With DFT-PBE, we obtain for monoclinic Hf2SiN4 (Cc, #9) a volumetric mass density of 8.807 g/cm^3, a mean nearest-neighbour distance of 1.885 Å, an a of 6.756 Å, a length of lattice vector b of 10.48 Å, a c of 5.765 Å and a β angle of the conventional unit cell of 125.4 degrees.
When PdSi (Pnma) is measured, the density is 7.62 g/cm³ (MnP type, X-ray density) and a = 5.599, b = 3.381, c = 6.133 Å (diffraction, on the paper's own axes). Calculations on MnP-type PdSi (Pnma, #62) with DFT-PBE yield a volumetric mass density of 7.420 g/cm^3, a mean nearest-neighbour distance of 2.456 Å, an a of 5.618 Å, a length of lattice vector b of 3.471 Å, a c of 6.175 Å and an avg. NN distance at the Pd site (10 neighbors) of 2.684 Å.
With DFT-PBE, we obtain for tetragonal Sr2SnTiO6 (P4/mmm, #123) a volumetric mass density of 5.556 g/cm^3, a mean nearest-neighbour distance of 2.147 Å, an a of 4.036 Å, a c of 8.034 Å and an avg. NN distance at the Sr site (12 neighbors) of 2.850 Å.
With DFT-PBEsol, we obtain for trigonal ordered In0.5Al0.5Sb (P3m1, #156) a volumetric mass density of 5.022 g/cm^3, a mean nearest-neighbour distance of 2.710 Å, an a of 4.469 Å, a c of 7.365 Å and an avg. NN distance at the Al site (4 neighbors) of 2.701 Å.
Calculations on trigonal PtNi3PbSi (P3m1, #156) with DFT-PBEsol yield a volumetric mass density of 11.92 g/cm^3, a mean nearest-neighbour distance of 2.419 Å, an a of 4.075 Å, a c of 11.75 Å and a mean distance between the Pb site and its first-shell neighbors of 2.755 Å.
Measurements on HgTe (F-43m) find a density of 8.2 g/cm³ (300 K) and a = 6.46 Å (coloradoite, cubic). With DFT-PBEsol, we obtain for cubic HgTe (F-43m, #216) a volumetric mass density of 7.874 g/cm^3, a mean nearest-neighbour distance of 2.822 Å, an a of 6.518 Å and an avg. NN distance at the Te site (4 neighbors) of 2.822 Å.
Calculations on HfVN2 (P4/mmm) with DFT-PBEsol yield a volumetric mass density of 10.41 g/cm^3, a mean nearest-neighbour distance of 2.172 Å, an a of 3.074 Å, a c of 4.344 Å and an avg. NN distance at the V site (6 neighbors) of 2.173 Å.
In experiments on LaOI (P4/nmm), a = 4.144, c = 9.126 Å. With DFT-PBEsol, we obtain for tetragonal LaOI (P4/nmm, #129) a volumetric mass density of 6.018 g/cm^3, a mean nearest-neighbour distance of 2.731 Å, an a of 4.112 Å, a c of 9.197 Å and an avg. NN distance at the I site (13 neighbors) of 3.780 Å.
Calculations on monoclinic PtRuNi2Si4 (Pm, #6) with DFT-PBEsol yield a volumetric mass density of 8.458 g/cm^3, a mean nearest-neighbour distance of 2.318 Å, an a of 5.496 Å, a length of lattice vector b of 3.114 Å, a c of 6.032 Å and a β angle of the conventional unit cell of 90.13 degrees.
Calculations on hexagonal AsTe (P63/mmc, #194) (started as NiAs type) with DFT-r2SCAN yield a volumetric mass density of 6.500 g/cm^3, a mean nearest-neighbour distance of 2.970 Å, an a of 3.997 Å, a c of 7.477 Å and a minimum Te–neighbor distance d_min of 2.970 Å.
Experimentally, W (Im-3m) has a density of 19 g/cm³ (drawn). Calculations on tetragonal W (I4/mmm, #139) with DFT-PBE yield a volumetric mass density of 18.52 g/cm^3, a mean nearest-neighbour distance of 2.689 Å, an a of 2.689 Å, a c of 4.560 Å and an avg. NN distance at the W site (12 neighbors) of 2.876 Å.
Calculations on hexagonal BaPbMn2O6 (P-6m2, #187) with DFT-PBE yield a volumetric mass density of 6.711 g/cm^3, a mean nearest-neighbour distance of 2.101 Å, an a of 5.654 Å, a c of 4.920 Å and an avg. NN distance at the Pb site (12 neighbors) of 2.938 Å.
With DFT-PBEsol, we obtain for hexagonal Pt2Sb3 (P63/mmc, #194) a volumetric mass density of 11.29 g/cm^3, a mean nearest-neighbour distance of 2.758 Å, an a of 4.493 Å, a c of 12.71 Å and a mean distance between the Sb site and its first-shell neighbors of 3.055 Å.
Calculations on trigonal RhCuAl3 (P-3m1, #164) with DFT-PBE yield a volumetric mass density of 5.330 g/cm^3, a mean nearest-neighbour distance of 2.494 Å, an a of 4.168 Å, a c of 10.25 Å and an avg. NN distance at the Rh site (11 neighbors) of 2.635 Å.
With DFT-r2SCAN, we obtain for orthorhombic ordered GaTe0.5S0.5 (Fmmm, #69) a volumetric mass density of 4.862 g/cm^3, a mean nearest-neighbour distance of 2.616 Å, an a of 6.451 Å, a length of lattice vector b of 11.08 Å, a c of 11.43 Å and a mean distance between the Ga site and its first-shell neighbors of 3.173 Å.
As measured, unstrained BaTiO3 (cubic, Pm-3m) has a density of 6.02 g/cm³. Calculations on cubic BaTiO3 (+1.5% biaxial strain in the (110) plane) with DFT-PBE yield a volumetric mass density of 5.846 g/cm^3, a mean nearest-neighbour distance of 2.181 Å, a shortest O–neighbor distance in the first coordination shell of 2.016 Å, a largest O–ligand distance in the first coordination shell of 2.039 Å and a (110) out-of-plane strain of -0.822 %.
Calculations on triclinic Te4Se5 (P1, #1) (P1 order with 44% unlike pairs) with DFT-PBEsol yield a volumetric mass density of 6.016 g/cm^3, a mean nearest-neighbour distance of 2.575 Å, an a of 6.891 Å, a length of lattice vector b of 6.899 Å and a c of 6.910 Å.
Measurements on Rb3AuO (Pm-3m) find a = 5.501 Å (X-ray diffraction). Calculations on inverse perovskite Rb3AuO with DFT-PBEsol yield a volumetric mass density of 4.760 g/cm^3, a mean nearest-neighbour distance of 2.962 Å, an a of 5.471 Å and an avg. NN distance at the Rb site (2 neighbors) of 2.735 Å.
Calculations on rhombohedral HgCdSeTe (R3m, #160) with DFT-PBE yield a volumetric mass density of 6.470 g/cm^3, a mean nearest-neighbour distance of 2.751 Å, an a of 4.554 Å, a c of 22.28 Å and an avg. NN distance at the Cd site (4 neighbors) of 2.775 Å.
Calculations on Na2SnAs2 (Ibam) with DFT-r2SCAN yield a volumetric mass density of 3.711 g/cm^3, a mean nearest-neighbour distance of 2.741 Å, an a of 7.222 Å, a length of lattice vector b of 11.29 Å, a c of 6.902 Å and an avg. NN distance at the Na site (10 neighbors) of 3.478 Å.
With DFT-PBE, we obtain for In4Al4N5P3 (Pm) a volumetric mass density of 4.551 g/cm^3, a mean nearest-neighbour distance of 2.074 Å, an a of 5.121 Å, a length of lattice vector b of 3.627 Å, a c of 14.35 Å and a β angle of the conventional unit cell of 90.64 degrees.
With DFT (LDA), we obtain for orthorhombic SbNbTe4 (Cmmm, #65) a volumetric mass density of 6.319 g/cm^3, a mean nearest-neighbour distance of 2.771 Å, an a of 9.857 Å, a length of lattice vector b of 9.862 Å, a c of 3.920 Å and an avg. NN distance at the Te site (3 neighbors) of 2.853 Å.
With DFT-PBEsol, we obtain for trigonal CrSi4NbN6 (P-3m1, #164) a volumetric mass density of 5.259 g/cm^3, a mean nearest-neighbour distance of 1.959 Å, an a of 2.802 Å, a c of 15.85 Å and an avg. NN distance at the Si site (6 neighbors) of 1.950 Å.
In the lab, CuCl2 (C2/m) shows a density of 3.386 g/cm³. Calculations on tetragonal CuCl2 (P4/mmm, #123) with PBE+D3(BJ) yield a volumetric mass density of 2.980 g/cm^3, a mean nearest-neighbour distance of 2.247 Å, an a of 4.494 Å, a c of 3.711 Å and an avg. NN distance at the Cl site (2 neighbors) of 2.247 Å.
Calculations on orthorhombic In3PNSb (Imm2, #44) with DFT-PBE yield a volumetric mass density of 5.585 g/cm^3, a mean nearest-neighbour distance of 2.465 Å, an a of 4.039 Å, a length of lattice vector b of 4.197 Å, a c of 17.93 Å and a mean distance between the In site and its first-shell neighbors of 2.487 Å.
When ZrTe2 (P-3m1) is measured, the density is 6.38 g/cm³. Calculations on orthorhombic ZrTe2 (Cmce, #64) with r²SCAN+D3(BJ) yield a volumetric mass density of 6.006 g/cm^3, a mean nearest-neighbour distance of 2.901 Å, an a of 3.995 Å, a length of lattice vector b of 6.885 Å, a c of 13.93 Å and an avg. NN distance at the Zr site (8 neighbors) of 3.172 Å.
Measurements on Ti (fcc, Fm-3m) find a = 4.116 Å (film, nanostructure, nanocrystalline, ECR plasma sputtered on NaCl, X-ray and electron diffraction). Measurements on Ti (hexagonal, P63/mmc) find a density of 4.54 g/cm³. Calculations on fcc Ti with DFT-r2SCAN yield a volumetric mass density of 4.577 g/cm^3, a mean nearest-neighbour distance of 2.907 Å, an a of 4.111 Å and an avg. NN distance at the Ti site (12 neighbors) of 2.907 Å.
Calculations on Ge2Sn9C (P3m1) with DFT-PBEsol yield a volumetric mass density of 5.741 g/cm^3, a mean nearest-neighbour distance of 2.589 Å, an a of 4.344 Å, a c of 21.69 Å and a mean distance between the Sn site and its first-shell neighbors of 2.711 Å.
Experimentally, AlSb (F-43m) has a density of 4.26 g/cm³ (300 K). With DFT-PBEsol, we obtain for wurtzite AlSb a volumetric mass density of 4.212 g/cm^3, a mean nearest-neighbour distance of 2.668 Å, an a of 4.350 Å, a c of 7.158 Å and a minimum Al–neighbor distance d_min of 2.668 Å.
Calculations on chalcopyrite BeGeAs2 with DFT-r2SCAN yield a volumetric mass density of 4.850 g/cm^3, a mean nearest-neighbour distance of 2.303 Å, an a of 5.404 Å, a c of 10.86 Å and an avg. NN distance at the Be site (4 neighbors) of 2.259 Å.
Calculations on orthorhombic AlB2P3 (Cmcm, #63) (at 8 GPa) with rev-vdW-DF2 yield a volumetric mass density of 3.013 g/cm^3, a mean nearest-neighbour distance of 1.978 Å, a shortest Al–neighbor distance in the first coordination shell of 2.430 Å, a largest Al–ligand distance in the first coordination shell of 2.484 Å and a relative change in volume ΔV/V_0 of -26.08 %.
Calculations on tetragonal Hf2NbTiO8 (P-42m, #111) (-0.75% biaxial strain in the (001) plane) with DFT-PBEsol (remark: doubtful: the cells may be in different spin or electronic states, so their differences needn't come from the stated change) yield a volumetric mass density of 8.359 g/cm^3 and a mean nearest-neighbour distance of 1.957 Å.